Computed values

Al3AgCo2 (No. 8), 4.5 GPa by SCAN => density of states N(E) averaged over approximately E_F ± 0.2 eV 0.453 states/eV per atom
AlGa2SbN2As2 (No. 156) by DFT (LDA) => density of states N(E) averaged over approximately E_F ± 0.2 eV 0.203 states/eV per atom
cubic perovskite MoPbO3 (No. 221), 6 GPa by DFT-PBE => density of states N(E) averaged over approximately E_F ± 0.2 eV 0.409 states/eV per atom
nickeline (nickel arsenide), +2% biaxial (10-10) strain at constant perpendicular cell length by DFT-r2SCAN => density of states N(E) averaged over approximately E_F ± 0.2 eV 0.523 states/eV per atom, ⟨v_F⟩ 5.817 10⁵ m/s, strain energy 10.37 meV per atom, average of the two in-plane principal stresses (tension taken as positive) 5.714 GPa
TiCrCSi (R3m), -1.5% uniaxial strain along [0001] by DFT (LDA) => density of states N(E) averaged over approximately E_F ± 0.2 eV 0.909 states/eV per atom, ⟨v_F⟩ 2.289 10⁵ m/s
rock salt germanium carbide by DFT-r2SCAN => density of states N(E) averaged over approximately E_F ± 0.2 eV 0.387 states/eV per atom, ⟨v_F⟩ 7.159 10⁵ m/s, Hill shear modulus 129.1 GPa, VRH Young's modulus 313.2 GPa, C11 308.4 GPa, C12 118.9 GPa
Co3Fe4 (No. 146), 5 GPa by DFT-PBE => density of states N(E) averaged over approximately E_F ± 0.2 eV 1.032 states/eV per atom, spin polarization near the Fermi level -50.86 %, largest local magnetic moment (spin contribution) 2.507 Bohr magnetons
L11 CuPt (No. 166), (0001)-plane biaxial strain: +0.5% by DFT (LDA) (remark: doubtful) => density of states N(E) averaged over approximately E_F ± 0.2 eV 0.416 states/eV per atom
hexagonal niobium diboride by RPBE => density of states N(E) averaged over approximately E_F ± 0.2 eV 0.335 states/eV per atom, ⟨v_F⟩ 8.251 10⁵ m/s
InBSBr4 (No. 216) by DFT-PBE => density of states N(E) averaged over approximately E_F ± 0.2 eV 2.022 states/eV per atom
RePdS2Se2 (No. 156) by DFT-r2SCAN => density of states N(E) averaged over approximately E_F ± 0.2 eV 0.564 states/eV per atom, spin polarization near the Fermi level 49.19 %, largest local magnetic moment (spin contribution) 1.152 Bohr magnetons
HfCrN2 (P-6m2) by RPBE => density of states N(E) averaged over approximately E_F ± 0.2 eV 0.495 states/eV per atom, ⟨v_F⟩ 2.956 10⁵ m/s, spin polarization near the Fermi level 33.18 %, largest local magnetic moment (spin contribution) 2.321 Bohr magnetons
Sn2Zr3Ca3C2 (No. 115), +1% biaxial (100) strain at constant perpendicular cell length by DFT-PBE => density of states N(E) averaged over approximately E_F ± 0.2 eV 0.546 states/eV per atom, strain energy 2.682 meV per atom, average of the two in-plane principal stresses (tension taken as positive) 1.925 GPa
In2B2N3As (P-6m2) by DFT-r2SCAN => density of states N(E) averaged over approximately E_F ± 0.2 eV 0.275 states/eV per atom
NiIrGeSi (No. 26), -1.5% strain along [010], no Poisson relaxation by DFT-PBEsol => density of states N(E) averaged over approximately E_F ± 0.2 eV 0.340 states/eV per atom, strain energy 2.691 meV per atom, uniaxial stress (tension positive) -4.223 GPa
Pd (palladium) (No. 225) by DFT-PBEsol => density of states N(E) averaged over approximately E_F ± 0.2 eV 2.120 states/eV per atom, ⟨v_F⟩ 2.955 10⁵ m/s, Hill shear modulus 52.40 GPa, VRH Young's modulus 144.8 GPa, C11 245.5 GPa, C12 183.4 GPa; vs lab value: shear modulus 43 GPa (polycrystal, coarse-grained, fully dense), Young's modulus 113 GPa (polycrystal, 291 K, cast, static or longitudinal vibrations), C11 227.1 GPa (single crystal, 300 K), C12 176 GPa (single crystal, 300 K)
TaBaO3 (No. 221), (111)-plane biaxial strain: +1.5% by PW91 => density of states N(E) averaged over approximately E_F ± 0.2 eV 0.251 states/eV per atom
WMoP2I2 (P-6m2) by WC => density of states N(E) averaged over approximately E_F ± 0.2 eV 0.644 states/eV per atom
Pt2Hg3Sn (R3m) by optB88-vdW => density of states N(E) averaged over approximately E_F ± 0.2 eV 0.468 states/eV per atom
ordered Hf0.25Zr0.5Ti0.25Si (No. 6) by revTPSS => density of states N(E) averaged over approximately E_F ± 0.2 eV 0.260 states/eV per atom
TiZr2N3 (No. 164) by DFT-PBE => density of states N(E) averaged over approximately E_F ± 0.2 eV 0.343 states/eV per atom
W2Ta3C5 (No. 12), (001)-plane biaxial strain: -3% by DFT-PBEsol => density of states N(E) averaged over approximately E_F ± 0.2 eV 0.356 states/eV per atom, strain energy 47.41 meV per atom, average of the two in-plane principal stresses (tension taken as positive) -24.13 GPa
beta-PdBi2, (001)-plane biaxial strain: +2.4% by DFT-PBEsol => density of states N(E) averaged over approximately E_F ± 0.2 eV 0.392 states/eV per atom, ⟨v_F⟩ 8.677 10⁵ m/s
MoNb (No. 65) by DFT-r2SCAN => density of states N(E) averaged over approximately E_F ± 0.2 eV 0.620 states/eV per atom, ⟨v_F⟩ 7.612 10⁵ m/s
ScB3As4 (No. 44), 3 GPa by DFT (LDA) => density of states N(E) averaged over approximately E_F ± 0.2 eV 0.545 states/eV per atom
Pt2InAs (Pmn21) by DFT-PBEsol => density of states N(E) averaged over approximately E_F ± 0.2 eV 0.298 states/eV per atom
BaMoO2S (P4/mmm) by DFT-PBE => density of states N(E) averaged over approximately E_F ± 0.2 eV 0.451 states/eV per atom
Sc2CoZrO6 (Fm-3m) by DFT-PBE (remark: doubtful) => density of states N(E) averaged over approximately E_F ± 0.2 eV 0.482 states/eV per atom, spin polarization near the Fermi level 39.49 %
SnCuO2 (No. 99) by optB88-vdW (remark: doubtful) => density of states N(E) averaged over approximately E_F ± 0.2 eV 0.302 states/eV per atom
Cu2AgNi (No. 99) by DFT-PBEsol (remark: doubtful) => density of states N(E) averaged over approximately E_F ± 0.2 eV 0.546 states/eV per atom
FeRuCTe (No. 31) by DFT-PBE => density of states N(E) averaged over approximately E_F ± 0.2 eV 0.743 states/eV per atom, largest local magnetic moment (spin contribution) 1.454 Bohr magnetons
SiTi (No. 119) by DFT-PBEsol => density of states N(E) averaged over approximately E_F ± 0.2 eV 0.411 states/eV per atom, ⟨v_F⟩ 3.980 10⁵ m/s